Calculated properties

At the r2SCAN+U level, Mg3Ni3MnO8 in R-3m shows a gap slope with pressure of -3.4 meV/GPa, a calculated gap slope with log volume of 0.57 eV, a calculated least direct gap slope with log volume of 0.33 eV, a log moment slope with log volume of 0.14 and a hydrostatic bulk modulus of 168 GPa. According to DFT-r2SCAN, Ga7InO12 in #2 has a gap slope with pressure of 45.4 meV/GPa, a calculated gap slope with log volume of -7.83 eV and a hydrostatic bulk modulus of 173 GPa. According to DFT-r2SCAN, Ca3N3V in #63 has a gap slope with pressure of -5.2 meV/GPa, a calculated gap slope with log volume of 0.49 eV, a calculated least direct gap slope with log volume of -1.26 eV and a hydrostatic bulk modulus of 94.4 GPa. According to r2SCAN+rVV10, K3SbSe3 in #198 has a gap slope with pressure of -4.6 meV/GPa, a calculated gap slope with log volume of 0.08 eV, a calculated least direct gap slope with log volume of 0.28 eV and a hydrostatic bulk modulus of 16.8 GPa. According to r2SCAN+rVV10, C4H4MnN8O2 in #14 has a gap slope with pressure of 29.0 meV/GPa, a calculated gap slope with log volume of -0.65 eV, a calculated least direct gap slope with log volume of -0.77 eV, a log moment slope with log volume of 0.06 and a hydrostatic bulk modulus of 22.4 GPa. According to r2SCAN+U, CoO6RuSr2 in #12 has a gap slope with pressure of -0.8 meV/GPa, a calculated gap slope with log volume of 0.13 eV, a calculated least direct gap slope with log volume of 0.10 eV, a log moment slope with log volume of 0.23 and a hydrostatic bulk modulus of 162 GPa. At the r2SCAN+rVV10 level, InP9Sr11 in #45 shows a gap slope with pressure of -28.6 meV/GPa, a calculated gap slope with log volume of 1.26 eV and a hydrostatic bulk modulus of 44.0 GPa. According to DFT-r2SCAN, Li2S3Te in #14 has a gap slope with pressure of -202 meV/GPa, a calculated gap slope with log volume of 5.15 eV, a calculated least direct gap slope with log volume of 5.10 eV and a hydrostatic bulk modulus of 25.6 GPa. At the r2SCAN+U level, SrNiRuO6 in C2 shows a gap slope with pressure of -2.2 meV/GPa, a calculated gap slope with log volume of 0.22 eV, a calculated least direct gap slope with log volume of 0.06 eV, a log moment slope with log volume of 0.07 and a hydrostatic bulk modulus of 100 GPa. At the r2SCAN+U level, O6Sr2TaW in #225 shows a gap slope with pressure of -32.0 meV/GPa, a calculated gap slope with log volume of 5.74 eV, a calculated least direct gap slope with log volume of 4.48 eV, a log moment slope with log volume of 0.43 and a hydrostatic bulk modulus of 179 GPa. According to DFT-r2SCAN, O5Y2Zr in #62 has a gap slope with pressure of 5.0 meV/GPa, a calculated gap slope with log volume of -0.93 eV, a calculated least direct gap slope with log volume of -0.93 eV and a hydrostatic bulk modulus of 185 GPa. According to r2SCAN+rVV10, C16H14BN6Tl in #4 has a gap slope with pressure of -160 meV/GPa, a calculated gap slope with log volume of 2.04 eV, a calculated least direct gap slope with log volume of 2.07 eV and a hydrostatic bulk modulus of 12.8 GPa. At the DFT-r2SCAN level, Ba2O5Y2 in #12 shows a gap slope with pressure of -10.3 meV/GPa, a calculated gap slope with log volume of 1.09 eV, a calculated least direct gap slope with log volume of 1.08 eV and a hydrostatic bulk modulus of 106 GPa. According to r2SCAN+rVV10, AuBiS2 in #8 has a gap slope with pressure of -97.0 meV/GPa, a calculated gap slope with log volume of 2.50 eV, a calculated least direct gap slope with log volume of 2.65 eV and a hydrostatic bulk modulus of 25.7 GPa. At the r2SCAN+U level, AgCaF6Fe in #102 shows a gap slope with pressure of -51.7 meV/GPa, a calculated gap slope with log volume of 3.82 eV, a calculated least direct gap slope with log volume of 3.82 eV, a log moment slope with log volume of 0.03 and a hydrostatic bulk modulus of 73.9 GPa. At the DFT-r2SCAN level, SrZn2WN4 in I-42m shows a gap slope with pressure of 21.6 meV/GPa, a calculated gap slope with log volume of -2.25 eV, a calculated least direct gap slope with log volume of -1.97 eV and a hydrostatic bulk modulus of 104 GPa. At the r2SCAN+rVV10 level, Ba2Cu2SSe2 in #12 shows a gap slope with pressure of 7.0 meV/GPa, a calculated gap slope with log volume of -0.38 eV, a calculated least direct gap slope with log volume of -0.38 eV and a hydrostatic bulk modulus of 54.8 GPa. At the r2SCAN+rVV10 level, C36H44 in P-1 shows a gap slope with pressure of -112 meV/GPa, a calculated gap slope with log volume of 1.50 eV, a calculated least direct gap slope with log volume of 0.92 eV and a hydrostatic bulk modulus of 13.4 GPa. According to DFT-r2SCAN, SrZnGe2O6 in C2/c has a gap slope with pressure of 23.6 meV/GPa, a calculated gap slope with log volume of -1.49 eV and a hydrostatic bulk modulus of 63.4 GPa. According to DFT-r2SCAN, Cr9In7S24 in #8 has a gap slope with pressure of -8.3 meV/GPa, a calculated gap slope with log volume of 0.57 eV, a calculated least direct gap slope with log volume of 0.45 eV, a log moment slope with log volume of 0.34 and a hydrostatic bulk modulus of 68.4 GPa. At the DFT-r2SCAN level, LaMn2GeN in Cmcm shows a gap slope with pressure of 3.3 meV/GPa, a calculated gap slope with log volume of -0.31 eV, a calculated least direct gap slope with log volume of -2.20 eV, a log moment slope with log volume of 0.73 and a hydrostatic bulk modulus of 95.6 GPa. At the r2SCAN+rVV10 level, S3SeSn2 in #31 shows a gap slope with pressure of -69.0 meV/GPa, a calculated gap slope with log volume of 1.69 eV, a calculated least direct gap slope with log volume of 1.34 eV and a hydrostatic bulk modulus of 24.5 GPa. At the DFT-r2SCAN level, BeLiSb in #186 shows a gap slope with pressure of -15.1 meV/GPa, a calculated gap slope with log volume of 0.88 eV, a calculated least direct gap slope with log volume of 1.91 eV and a hydrostatic bulk modulus of 58.1 GPa. According to DFT-r2SCAN, cubic copper oxyselenite has a gap slope with pressure of 5.4 meV/GPa, a calculated gap slope with log volume of -0.37 eV, a calculated least direct gap slope with log volume of -0.34 eV, a log moment slope with log volume of 0.12 and a hydrostatic bulk modulus of 67.3 GPa. Experiment gives it a bulk modulus of 74.8 GPa (cubic, quoted from earlier high-pressure experiment).